First-principles data

Cd5S2Se3 [No. 139]
functional: PET-OMat-S (machine-learned potential)
volume: 22.6 Å³/atom

Sc4BaO7 [No. 31], lattice fixed to that of BaGa4O7
functional: GGA-PBEsol
median energy of the optical transitions: 7.801 eV

C15Bi2O15W3 [No. 2]
functional: r²SCAN+rVV10+SOC
volume: 16.7 Å³/atom
observed: volume 17.61 Å³/atom (diffraction)

Al7P6Sb [No. 8]
functional: PET-OMAD-S (machine-learned potential)
shear modulus (Hill average): 39.25 GPa
Young's modulus (Hill average): 100.6 GPa
Poisson's ratio (Hill average): 0.281
Vickers hardness (empirical estimate): 5.927 GPa
longitudinal speed of sound in a polycrystal: 6.859 km/s
transverse speed of sound in a polycrystal: 3.782 km/s

ZrAl2BaO6 [No. 155], P = 12 GPa
functional: HSE06@PBE
theoretical band gap: 5.01 eV

TiZrSe2H2Br2 [No. 160], -0.75% (0001) biaxial strain
functional: r²SCAN+D3(BJ)
theoretical smallest direct gap: 1.499 eV

Ga4GeSb2Se [No. 121]
functional: GGA-PBEsol
bulk modulus: 53 GPa

TaPt [Pm-3m]
functional: HSE06 hybrid DFT
volume: 16.7 Å³/atom